Simulation summary

formula  symmetry  system  experiment  theory  remark  result
tetragonal Ca2AgZn  P4/mmm  -  -  MS0  doubtful  mean Fermi velocity 5.516 10⁵ m/s
CaMg2WO6  R3  -  -  DFT-PBEsol  -  bulk modulus 129 GPa
trigonal ScPd2Mg2  P-3m1  on the lattice of ScPd2In2  -  DFT (LDA)  -  calculated band gap 0.0 eV
monoclinic BiScS3  P21/m  -  -  r2SCAN0  -  calculated smallest direct gap 3.156 eV
trigonal Mg4SiGeO8  P3m1  -  -  r2SCAN+D3(BJ)  -  hole mass (harmonic mean over directions) 3.901 m_e; highest zone-centre vibration of the computed cell 961.7 cm⁻¹; energy of mixing from Mg2SiO4 and Mg2GeO4 in the P-3m1 structure 1.265 meV/atom
tetragonal Ag9Cu  P4/mmm  -  -  DFT (LDA)  -  density of states within about 0.2 eV of the Fermi level 0.260 states/eV per atom
monoclinic Mg3CdRh4Ge2  Cm  -  -  DFT-r2SCAN  doubtful: the cell and its end members may not have kept one structure  energy of mixing from Mg2Rh2Ge and Cd2Rh2Ge in the Immm structure 0.456 meV/atom
γ-Ge3N4  -  -  highest zone-centre phonon 856 cm⁻¹ (powder, Raman spectroscopy)  PET-OMAD-S (machine-learned potential)  without LO-TO splitting  highest zone-center phonon 819 cm-1
tetragonal BaZnGeSi2  I-4m2  -  -  DFT (LDA)  doubtful: it includes the strain energy of another functional's geometry  formation energy -0.3 eV/atom
VPtGa  P63/mmc  -  -  PBEsol+DMFT  not the ground state  largest lasting moment of a d shell in the paramagnet 1.261 μB; largest instantaneous moment of a d shell 2.248 μB; mass enhancement of the quasiparticles 2.168
tetragonal SrAg2Se2  I4/mmm  -  -  DFT-PBEsol  -  elastic Debye temperature 201.8 K
rhombohedral Lu2PbCl2  R-3m  -  -  HSE06+D3(BJ)  -  volume 27 Å³/atom
SiC  Imm2  at 8 GPa  SiC (cubic, F-43m) at ambient pressure: smallest direct gap 6.0 eV (300 K)  PBEsol+D3(BJ)  -  calculated smallest direct gap 1.526 eV
rhombohedral B12SiC  R3m  -  -  DFT-PBEsol  -  formation energy 0.0 eV/atom
PbO  P213  on the lattice of SnO  unstrained PbO (α, P4/nmm): band gap 1.96 eV (direct)  vdW-DF3-opt2  -  calculated band gap 1.9 eV
tetragonal ordered AlP0.75Sb0.25  I-42m  -  -  PET-OMat-S (machine-learned potential)  -  mean lattice thermal conductivity at 300 K 24.45 W/(m K); lattice thermal conductivity across the c axis at 300 K 26.34 W/(m K); lattice thermal conductivity along the c axis at 300 K 20.66 W/(m K); mean lattice thermal conductivity at 300 K with a single isotope of each element 24.76 W/(m K)